Calculated properties

CaZr2Ir2 (I4/mmm) | PET-OMat-S (machine-learned potential) | atomic volume: 22.7 A^3/atom
tetragonal Co2IrAl3 (P4/mmm) | MACE-MPA-0 (machine-learned potential) | atomic volume: 12.3 A^3/atom
orthorhombic BeZnS2 (Pmn2_1) | r2SCAN+SOC | atomic volume: 16.8 A^3/atom
Cd4HgS5 (I-4m2) | DFT (PBEsol) | atomic volume: 24.8 A^3/atom
beta-lead dioxide, (100) plane strained biaxially by +1.2% | DFT (PBEsol) | atomic volume: 14.3 A^3/atom; vs measured: unstrained PbO2 (P42/mnm): volume 13.88 Å³/atom (diffraction)
orthorhombic YAgSSe (Cmm2) | r2SCAN+SOC | atomic volume: 23.2 A^3/atom
tetragonal Mg2TeF2 (I4/mmm) | r2SCAN meta-GGA | atomic volume: 15.3 A^3/atom
tetragonal MgCo2Al3 (P4/mmm) | DFT-LDA | atomic volume: 13.3 A^3/atom
Fr2NaGaF6 (Fm-3m) | LDA+SOC | atomic volume: 15.9 A^3/atom
monoclinic tin sesquiselenide (Sn2Se3) (C2/m) | optPBE-vdW | atomic volume: 27.5 A^3/atom
rhombohedral Ba2BN2H (R-3m) | DFT (PBEsol) | atomic volume: 21.5 A^3/atom
trigonal CsLiTeCl6 (P312) | DFT (PBEsol) | atomic volume: 32.5 A^3/atom
trigonal TiRe3S5Te3 (P3m1) | r2SCAN+D3(BJ) | atomic volume: 20.6 A^3/atom
cubic Be3ZnSe4 (P-43m), (110) plane strained biaxially by +1% | r2SCAN meta-GGA | atomic volume: 18.8 A^3/atom
SrCrF6 (R-3m) | r2SCAN meta-GGA | atomic volume: 12.5 A^3/atom; vs measured: volume 12.52 Å³/atom (diffraction)
NaCuAl2O4 (R-3m), 1 + 1 superlattice | PBEsol+U | atomic volume: 9.4 A^3/atom
monoclinic AgPt7Ge2 (Cm) | r2SCAN+rVV10 | atomic volume: 16.1 A^3/atom
hexagonal YCuGe (P6_3mc) | BEEF-vdW | atomic volume: 19.3 A^3/atom
cubic MgRuIrSn (F-43m) | DFT-LDA | atomic volume: 15.0 A^3/atom
CaMgAsI (R-3m) | rVV10 | atomic volume: 29.7 A^3/atom
rhombohedral Ba4N2HI (R-3m), +0.75% uniaxial deformation along [0001] | PET-MAD-S 1.6 (machine-learned potential) | atomic volume: 27.9 A^3/atom
monoclinic gallium(III) selenide | DFT (PBEsol) | atomic volume: 24.3 A^3/atom; vs measured: volume 24.56 Å³/atom (diffraction)
Heusler ZrPd2Al (Fm-3m), +1% biaxial strain in the (001) plane | EAM (force field) | atomic volume: 17.9 A^3/atom
tetragonal Sr2IrH5 (I4mm) | HSE06 hybrid DFT | atomic volume: 13.9 A^3/atom